Simulation summary

When a selenium atom occupying a bromine lattice site in Sr3SbBr3 (#51) is calculated with r²SCAN, against HSE06's band edges, the deepest defect transition level, from the nearer of the VBM and CBM is 0.36 eV, the acceptor transition level relative to the valence band maximum is 0.36 eV, the classical barrier for nonradiative carrier capture is 1.08 eV and the acceptor-related emission peak energy is 1.26 eV.
We ran r²SCAN+rVV10 on Sc7IrBr12 (scandium iridium bromide) (#148) and found that its magnetic moment is 0.0 μB per atom.
When Ag3F4 (silver fluoride) (#166) is calculated with r²SCAN+rVV10, the ΔEf is -1.2 eV per atom.
When LiGdAg2Ir2(SO4)6 (#9) is calculated with r2SCAN (remark: the magnetic order is undecided), the maximum local magnetic moment is 6.88 μB, the μ_0M_s is 0.18 T and the energy gain of the FM state over the most stable alternative spin configuration is 0.0 meV per magnetic atom.
We ran r2SCAN on a (116)-oriented surface of Ta-Os compound Ta2Os (#139) and found that its surface energy is 3.0 J/m².
We ran r2SCAN on La2CePN5 (P4/ncc) and found that its volume is 14 Å3/atom.
We ran HSEsol on TlAg4Mg8Ga3Se16 (P-4m2) and found that its computed Eg (with SOC) is 1.99 eV, its density ρ is 4.69 g cm⁻³ and its decomposition energy (negative if stable) is 21 meV atom⁻¹.
We ran r2SCAN on Y2Po2O7 (#227) and found that its magnetic moment is 0.0 μB per atom.
We ran r2SCAN on a (100)-oriented surface of Ca-Pt-Ga compound Ca4Pt7Ga6 (#229) and found that its surface energy is 1.2 J/m².
We ran r²SCAN+rVV10 on Ag2MnGaSe4 (silver manganese gallium selenide) (#82) and found that its volume is 25 Å3/atom.
When NaSrCaNF2 (#156) is calculated with r2SCAN, the compression modulus is 57 GPa.
We ran r2SCAN on CaNb2Se4 (calcium niobium selenide) (#57) and found that its density ρ is 5.63 g cm⁻³, its decomposition energy (negative if stable) is 28 meV atom⁻¹ and its cohesive energy is 4.96 eV per atom.
We ran r2SCAN on Ta2O5 (I4/mmm) and found that its volume is 14 Å3/atom. Experimentally, Ta2O5 (Pmmm) has a volume of 12.73 Å³/atom (diffraction).
When PbZn(BO3)2 (#13) is calculated with r²SCAN+rVV10, the ΔEf is -1.8 eV per atom.
We ran r2SCAN on Zn2GaPN4 (#82) and found that its high-frequency dielectric constant ε∞ (r2SCAN) is 5.13.
We ran r²SCANh on CaZnMoO5 (C2/m) and found that its computed energy band gap is 3.9 eV.